First-principles data

Within DFT (LDA), rutile TiO2 with 4 interstitial H and 1 Ti vacancy in 8 formula units (stress-free P1 cell, most stable atomic arrangement found, axes from the ideal rutile unit cell (a ≤ b)) (remark: not checked against measurements) is found to have a lattice constant a of 4.569 Å, a lattice constant b of 4.600 Å, a lattice constant c of 2.919 Å, a volume per formula unit of 30.66 Å³ and a largest deviation of a cell angle from 90° of 1.2 degrees.
LuPdIn (P-62m, hexagonal) was studied in DFT (PBEsol), where its lattice constant a equals 7.5929 Å and its lattice constant c equals 3.6571 Å. Experimentally, it has a = 7.62, c = 3.692 Å (room-temperature powder XRD).
Zn-Hf co-doped wurtzite Al0.67Sc0.33N with 8.33% Zn and 8.33% Hf on the cation sites (σ = 0, single SQS configuration, Al24Sc16Hf4Zn4N48) was studied in DFT (PBEsol) (remark: not checked against measurements), where its lattice constant a equals 3.347 Å and its lattice constant c equals 4.904 Å.
Within r²SCAN+rVV10, a (001) superlattice of perovskite SrTiO3 and BaTiO3 (1 and 3 cation planes in turn, stress-free, space group Cm, pseudocubic axes a ≤ b) (remark: not checked against measurements) is found to have a lattice constant a of 3.975 Å, a lattice constant b of 3.975 Å, a lattice constant c of 3.983 Å, a volume per formula unit of 62.95 Å³, a mean bond angle at the anions that join octahedra of 173.0 degrees and a largest deviation of a cell angle from 90° of 0.1 degrees.
Within hybrid DFT (HSE06), polar orthorhombic (Pca21) ZrO2 with Mg on 3.12% of the cation sites and compensating vacancies on 1.56% of the O sites (stress-free, one quasi-random Zr31MgO63 cell) (remark: not checked against measurements) is found to have a lattice constant a of 5.260 Å, a lattice constant b of 5.056 Å and a lattice constant c of 5.093 Å.
Within DFT (r2SCAN), polar orthorhombic (Pca21) HfO2 with Er on 6.25% of the cation sites and compensating vacancies on 1.56% of the O sites ((001) film at -2% biaxial strain, one quasi-random Hf30Er2O63 cell) (remark: not checked against measurements) is found to have a lattice constant a of 5.155 Å, a lattice constant b of 4.943 Å and a lattice constant c of 5.154 Å.
Mg-Si co-doped wurtzite AlN with 8.33% Mg and 8.33% Si on the cation sites ((0001) film, εxx = εyy = -2%, single SQS cell (Al40Mg4Si4N48)) was studied in DFT (LDA) (remark: not checked against measurements), where its lattice constant a equals 3.032 Å and its lattice constant c equals 5.013 Å.
Mg-doped SrTiO3 perovskite (1 Mg replacing Sr per 4 f.u.) (stress-free, space group Pm, pseudocubic axes a ≤ b ≤ c) was studied in r²SCAN+rVV10 (remark: not checked against measurements), where its lattice constant a equals 3.832 Å, its lattice constant b equals 3.838 Å, its lattice constant c equals 3.988 Å, its volume per formula unit equals 58.64 Å³, its mean bond angle at the anions that join octahedra equals 159.1 degrees and its largest deviation of a cell angle from 90° equals 1.6 degrees.
Within r²SCAN+rVV10, wurtzite GaN with Zn on 12.5% of the cation sites and Mo on 4.17% of the cation sites (stress-free, one quasi-random Ga40Zn6Mo2N48 cell) (remark: not checked against measurements) is found to have a lattice constant a of 3.200 Å and a lattice constant c of 5.192 Å.
AuCu3-type YSn3 was studied in RPBE, where its lattice constant a equals 4.771 Å. As measured, YSn3 (Pm-3m) has a = 4.667 Å (experimental value quoted from Kawashima et al.).
(Mg, Nb) co-doped layered hexagonal GaN with 16.7% Mg and 8.33% Nb on the cation sites, layers held flat (σ = 0, single SQS configuration, Ga36Mg8Nb4N48) was studied in r²SCAN+rVV10 (remark: not checked against measurements), where its lattice constant a equals 3.381 Å and its lattice constant c equals 4.560 Å.
Within DFT (LDA), zincblende AlN with 6.25% Hf and 2.08% charge-compensating vacancies on the cation sublattice (σ = 0, single SQS configuration, Al44Hf3N48) (remark: not checked against measurements) is found to have a lattice constant a of 4.380 Å.
Within DFT (r2SCAN), Sc-doped wurtzite AlN with Sc on 33.3% of cation sites ((0001) film, εxx = εyy = -2%, single SQS cell (Al32Sc16N48)) (remark: not checked against measurements) is found to have a lattice constant a of 3.198 Å and a lattice constant c of 5.128 Å.
Within hybrid DFT (HSE06), Hf0.5Zr0.5O2 (polar orthorhombic, No. 29) doped with Ge and Ti on 3.12% and 3.12% of the cation sites respectively (σ = 0, single SQS configuration, Hf15Zr15GeTiO64) (remark: not checked against measurements) is found to have a lattice constant a of 5.279 Å, a lattice constant b of 5.025 Å and a lattice constant c of 5.060 Å.
Within DFT (PBEsol), CrB-type calcium monosilicide (Cmcm, orthorhombic) is found to have a lattice constant a of 4.4747 Å, a lattice constant b of 10.6513 Å and a lattice constant c of 3.8618 Å. Experiment gives it a = 4.59, b = 10.795, c = 3.91 Å (diffraction, on the paper's own axes).
Within hybrid DFT (HSE06), wurtzite Al0.67Sc0.33N with Be on 4.17% of the cation sites and O on 4.17% of the anion sites (stress-free, one quasi-random Al30Sc16Be2N46O2 cell) (remark: not checked against measurements) is found to have a lattice constant a of 3.264 Å and a lattice constant c of 4.965 Å.